Simulation summary

Formula; Symmetry; System; Method; Remark; Result; measured
scheelite-type calcium molybdate; I41/a; ε_biax = +1% in the (110) plane; GGA-PBEsol; -; volume per atom 12.9 Å^3/atom; unstrained CaMoO4 (I41/a): volume 12.98 Å³/atom (diffraction)
N5Ta2TiV2; P3m1; -; r²SCAN+SOC; -; heat of formation -1.34 eV/atom; -
ordered Ge0.75Si0.25; R3m; -; GLLB-SC; -; computed bandgap 0.66 eV; -
Al2As3In2P; R3m; -; r²SCANh; -; computed bandgap 1.68 eV; -
HfPtSe6Sn; R3; ε_biax = +1.2% in the (0001) plane; PET-OMat-S+D3(BJ) (machine-learned potential); -; volume per atom 23.8 Å^3/atom; -
Ag2GeHgS4; I-42m; -; GGA-PBEsol; doubtful: two programs disagree under PBEsol; "κ_l,avg (300 K) 0.710 W/(m K); κ_L perpendicular to c at 300 K 0.760 W/(m K); lattice thermal conductivity κ_L along c at 300 K 0.610 W/(m K); direction-averaged lattice contribution to the thermal conductivity at 300 K with every element isotopically pure 0.713 W/(m K)"; -
CaNaS2Tl; C2/m; -; r²SCAN; -; Ca-site bond length averaged over the 4 nearest neighbours 2.845 Å; -
Y2VCu3; R-3m; on the lattice of Y2VIr3; LDA; -; magnetic moment 0.43 μB per atom; -